1. Au in Im-3m, (110) surface, 9.2 Å film: PW91+SOC computed VBM–CBM gap 0.0 eV; vs expt.: bulk Au (Fm-3m): band gap 0 eV (a metal, no gap)
2. Al1 Ga4 P5 in No. 44, (100)-oriented surface, 3.9 Å thick: GGA-PBE mean nearest-neighbor separation 2.303 Å, slab thickness between the outermost nuclei 2.350 Å, minimum interatomic distance 2.302 Å
3. Hf2 N2 O1 in No. 15, (001)-oriented surface, 7.2 Å thick: r²SCAN specific surface energy 1.5 J m⁻²
4. Ag1 K1 O4 Y2 in No. 12: GGA-PBE computed minimum direct band gap 2.589 eV
5. Ag3 As1 O4 in No. 218: GGA-PBEsol cell volume per atom 14 Å3/atom; vs expt.: volume 14.31 Å³/atom (diffraction)
6. C, substitutional As in a sheet, on 1 of 32 sublattice sites: GGA-PBE largest local spin magnetic moment μ_spin 0.180 μB
7. chalcopyrite MgGeP2: GGA-PBEsol polycrystalline shear modulus in the Voigt-Reuss-Hill approximation 30.29 GPa, Young's modulus E in the Hill approximation 79.23 GPa, elastic stiffness c11 106.0 GPa, elastic stiffness c12 51.08 GPa, elastic stiffness c13 57.70 GPa, elastic stiffness c33 78.64 GPa
8. SiGeO4 in P63mc: GGA-PBE density 2.325 g/cm3, mean nearest-neighbor separation 1.645 Å, lattice constant a 5.501 Å, c lattice constant 8.979 Å, average distance d_avg from Si to the 4 nearest atoms 1.625 Å, average distance d_avg from Ge to the 4 nearest atoms 1.743 Å